{"formula": "tetragonal Sr2ZrSnO6", "sg": "P4/mmm", "case": "at 9 GPa", "xc": "GW (G₀W₀@PBE)", "calculated direct gap Eg,dir [eV]": 4.880}
{"formula": "rhombohedral sodium indate", "sg": "R-3m", "case": "+0.8% biaxial strain in the (0001) plane", "xc": "DFT (PBEsol)", "E(ε) − E(0) [meV atom⁻¹]": 1.173, "mean in-plane stress σ∥ (positive = tensile) [GPa]": 2.100}
{"formula": "hexagonal RbMnSe2O6", "sg": "P6_3mc", "xc": "r2SCAN meta-GGA", "calculated Eg sampled on the k-grid (possibly larger than the full-zone gap, set to 0 when less than 0.1 eV) [eV]": 0.00}
{"formula": "rhombohedral CaCdF4", "sg": "R-3m", "case": "on the lattice of PbCdF4", "xc": "DFT (PBE)", "wavenumber of the lowest-lying optical phonon at the Brillouin zone centre (negative if imaginary) [1/cm]": 71.15, "ε∞ (isotropic average)": 2.495, "orientationally averaged refractive index in the long-wavelength limit": 1.579, "birefringence n∥ − n⊥ relative to the optic axis": -0.006}
{"formula": "trigonal MoVS2Se2", "sg": "P3m1", "xc": "DFT-LDA", "remark": "doubtful: the average over energy may be far from the value at the Fermi level itself, and can even change the other way", "mean density of states in a window of roughly ±0.2 eV centred on EF [states/eV per atom]": 0.438, "electron spin polarization in an energy window around EF [%]": -19.67}
{"formula": "cubic indium nitride", "sg": "F-43m", "case": "-1% uniaxial strain along [111]", "xc": "DFT (PBE)", "remark": "without LO-TO splitting", "highest Γ-point phonon frequency [1/cm]": 442, "experiment": "InN (F-43m): highest zone-centre phonon 457 cm⁻¹ (film, Raman scattering)"}
{"formula": "rhombohedral strontium disilicide", "sg": "R-3m", "case": "on the lattice of CaSi2", "xc": "DFT (PBEsol)", "remark": "without LO-TO splitting", "highest Γ-point phonon frequency [1/cm]": 431}
{"formula": "D023 hafnium trialuminide", "xc": "DFT (PBE)", "elastic tensor component C33 [GPa]": 202.7, "elastic tensor component C44 [GPa]": 80.82, "Poisson's ratio (Voigt–Reuss–Hill average)": 0.191, "polycrystalline longitudinal sound velocity [km s⁻¹]": 5.848, "polycrystalline transverse sound velocity [km s⁻¹]": 3.614, "Debye temperature ΘD from the average sound velocity [K]": 459.9}
{"formula": "Ta3Co3Ge2Si", "sg": "P-6", "xc": "RPBE", "heat of formation [eV/atom]": -0.4}
{"formula": "CuPt-ordered Ga0.5Al0.5As", "xc": "GW (G₀W₀@PBE)", "calculated direct gap Eg,dir [eV]": 1.474}
{"formula": "cubic perovskite barium titanate", "xc": "DFT (PBE)", "average volume per atom [Å³ per atom]": 13, "experiment": "volume 12.89 Å³/atom (diffraction)"}
{"formula": "rhombohedral Sb", "sg": "R-3m", "xc": "DFT (PBE)", "average volume per atom [Å³ per atom]": 32, "experiment": "volume 30.14 Å³/atom (diffraction)"}
{"formula": "TeSe2", "sg": "P43212", "case": "-1% biaxial strain in the (110) plane", "xc": "DFT (PBE)", "E(ε) − E(0) [meV atom⁻¹]": 1.241, "mean in-plane stress σ∥ (positive = tensile) [GPa]": -0.427}
{"formula": "trigonal CaMg2Bi2", "sg": "P-3m1", "xc": "r2SCAN meta-GGA", "average volume per atom [Å³ per atom]": 30, "experiment": "volume 29.57 Å³/atom (173 K, diffraction)"}
{"formula": "trigonal Al2NP", "sg": "P3m1", "xc": "PET-OMat-S (machine-learned potential)", "average volume per atom [Å³ per atom]": 15}
{"formula": "aluminum nitride", "xc": "DFT (PBEsol)", "Debye temperature ΘD from the average sound velocity [K]": 917.2, "experiment": "Debye temperature 950 K (hexagonal, from elastic constants, from polycrystalline elastic constants)"}
{"formula": "cubic ordered Sn0.125Si0.375Ge0.5", "sg": "P-43m", "case": "-2% biaxial strain in the (001) plane", "xc": "MACE-MPA-0 (machine-learned potential)", "wavenumber of the lowest-lying optical phonon at the Brillouin zone centre (negative if imaginary) [1/cm]": 78.60}
{"formula": "hexagonal gallium selenide", "sg": "P6_3/mmc", "xc": "WC+SOC", "mean density of states in a window of roughly ±0.2 eV centred on EF [states/eV per atom]": 0.304}
{"formula": "willemite-II silicon nitride", "case": "+2% biaxial strain in the (001) plane", "xc": "DFT (PBE)", "E(ε) − E(0) [meV atom⁻¹]": 8.800, "mean in-plane stress σ∥ (positive = tensile) [GPa]": 7.361}
{"formula": "SnGeO3", "sg": "C2/m", "case": "-0.75% biaxial strain in the (001) plane", "xc": "r2SCAN+D3(BJ)", "calculated direct gap Eg,dir [eV]": 1.167}
{"formula": "VSnS4", "sg": "Cmmm", "xc": "DFT (PBEsol)", "average volume per atom [Å³ per atom]": 20}
{"formula": "YScInN3", "sg": "Cmmm", "xc": "DFT (PBEsol)", "heat of formation [eV/atom]": -1.4}
{"formula": "trigonal CuHgO2", "sg": "P3m1", "xc": "MACE-MPA-0 (machine-learned potential)", "remark": "without LO-TO splitting", "highest Γ-point phonon frequency [1/cm]": 470}
{"formula": "K6TiCrO7", "sg": "Pc", "xc": "r2SCAN meta-GGA", "magnetization M [μB per atom]": 0.1}